Computed values

Compound  Symmetry  Case  experiment  Functional  Remark  Result
P2ScZr  Fd-3m  -  -  AM05  doubtful: it includes the strain energy of another functional's geometry  energy relative to the R-3m order 0.116 meV/atom
ZrTiVTe6  Cm  -  -  r2SCAN+D3(BJ)  not the ground state  density 6.144 g/cm³; mean distance to the nearest neighbour 2.773 Å; lattice constant a 17.56 Å; lattice constant b 3.795 Å; lattice constant c 8.210 Å; β of the conventional cell 109.3 °
Li3PSe4  Pmn21  -1.6% isotropic strain within the (010) plane  -  GGA-PBEsol  doubtful  electron effective mass 0.61 electron masses
AgCu2MnSe4  P1  -  -  r2SCAN meta-GGA  -  formation energy -0.31 eV per atom
DyLi2Pb  Fm-3m  -  -  HSE06 hybrid DFT  -  magnetic moment 1.02 μB per atom
Fe3HfNiPt  Pmm2  external pressure of 2.5 GPa  -  optB88-vdW  -  density of states within about 0.2 eV of the Fermi level 0.970 states/eV per atom; spin polarisation near the Fermi level -45.20 %; largest spin moment on one atom 2.534 μB
Au2Ge2Np  I4/mmm  -  -  HSE06 hybrid DFT  not the ground state; doubtful: the cells may be in different spin or electronic states, so their differences needn't come from the stated change  volume 20.0 Å³ per atom
C18H12N4  P-1  -  -  rVV10  doubtful  electron effective mass 1.33 electron masses
S2Ta  R-3m  -  -  MN12-L  -  density of states within about 0.2 eV of the Fermi level 0.495 states/eV per atom; mean Fermi velocity 5.358 10⁵ m/s
I2NbS  C2  -  -  TASK  doubtful  electron effective mass 0.62 electron masses
HP2-S2Si  -  -  S2Si (I-42d): volume 21.34 Å³/atom (diffraction)  r2SCAN meta-GGA  -  volume 22.7 Å³ per atom
Ti3SnO8  P2  -0.75% uniaxial strain along [100]  -  GGA-PBEsol  -  volume 10.6 Å³ per atom
O7Si2Y2  Fd-3m  -0.5% [110] uniaxial strain  -  r2SCAN meta-GGA  -  energy relative to the unstrained cell 0.334 meV/atom; uniaxial stress, positive in tension -1.812 GPa
LiRhSbY  F-43m  -  -  r2SCAN+rVV10  -  formation energy -0.93 eV per atom
ordered Mg0.4Cd0.4Zn0.2Te  Cm  -  -  MACE-MPA-0 (machine-learned potential)  -  formation energy -0.65 eV per atom
AuN4Sr8  R-3m  -  -  MACE-MPA-0 (machine-learned potential)  -  elastic constant C44 10.54 GPa; Poisson's ratio (Hill average) 0.280; longitudinal speed of sound in a polycrystal 3.655 km/s; transverse speed of sound in a polycrystal 2.022 km/s; elastic Debye temperature 218.7 K
Bi2FeTa6  P-62m  keeping the Zr6FeBi2 lattice  -  GGA-PBEsol  -  density of states within about 0.2 eV of the Fermi level 1.169 states/eV per atom
Tl3PoF  Pm-3m  -  -  PET-MAD-S 1.6 (machine-learned potential)  -  shear modulus (Hill average) 10.80 GPa; Young's modulus (Hill average) 28.68 GPa; elastic constant C11 49.73 GPa; elastic constant C12 16.86 GPa; elastic constant C44 8.10 GPa; Poisson's ratio (Hill average) 0.328
Ca5Ir3S12  P-62m  +1.6% [1-100] uniaxial strain  -  GGA-PBEsol  -  density of states within about 0.4 eV of the Fermi level 0.606 states/eV per atom; energy relative to the unstrained cell 0.571 meV/atom; uniaxial stress, positive in tension 0.478 GPa
La2MoO6  I-42m  -  band gap 3.65 eV (powder, absorption edge from reflection spectrum)  WC  -  calculated smallest direct gap 3.645 eV
C10H14MgN4O8  P-1  -  volume 9.69 Å³/atom (293 K, diffraction)  r2SCAN+D3(BJ)  -  volume 9.1 Å³ per atom
CHf2Pt6  Fm-3m  -  -  WC  -  density of states within about 0.2 eV of the Fermi level 0.696 states/eV per atom
F6MnPb  P-1  keeping the MnSnF6 lattice  -  r2SCAN meta-GGA  -  elastic Debye temperature 196.8 K
YPd2Sn2  P4/nmm  -  -  PET-OMat-S (machine-learned potential)  -  elastic constant C44 19.31 GPa; Poisson's ratio (Hill average) 0.417; longitudinal speed of sound in a polycrystal 3.756 km/s; transverse speed of sound in a polycrystal 1.414 km/s; elastic Debye temperature 170.4 K